With optB88-vdW, we obtain for CrAu2Pd (space group P4/mmm, #123) a net magnetic moment μ of 1.03 Bohr magnetons per atom.
With HISS, we obtain for LaNi3Cu2 (space group P6/mmm, #191) ((0001) plane strained biaxially by +1.2%) an electronic density of states near the Fermi level (within about 0.2 eV) of 0.284 states/eV per atom, an E_strained − E_unstrained of 3.083 meV/atom and a mean biaxial stress (tension positive) of 2.785 GPa.
With rSCAN, we obtain for B4PBiSb2 (space group R3m, #160) (remark: doubtful: it includes the strain energy of another functional's geometry) an E_form of 0.39 eV atom⁻¹.
Calculations on wolframite-type MgMoO4 (at a pressure of 4 GPa) with HSE06 hybrid DFT yield a mean atomic volume of 10.6 Å^3/atom. In the lab, MgMoO4 (C2/m) at ambient pressure shows a volume of 13.23 Å³/atom (293 K, diffraction).
Calculations on Co3RuPd4Si4 (space group I-42m, #121) with BEEF-vdW (remark: doubtful: it includes the strain energy of another functional's geometry) yield a mixing enthalpy with respect to P4/nmm CoPdSi and P4/nmm RuPdSi of 4.278 meV/atom.
Calculations on Mg2ZnO3 (space group Pmmm, #47) with HSE06 hybrid DFT (remark: doubtful: it includes the strain energy of another functional's geometry) yield an E_form of -2.38 eV atom⁻¹.
Calculations on PBiO5 (space group C2/c, #15) with HSE06 hybrid DFT yield a theoretical min. direct gap of 2.500 eV.
Calculations on ScGaAl2N4 (space group Pmm2, #25) with GAM yield a theoretical Eg of 2.85 eV.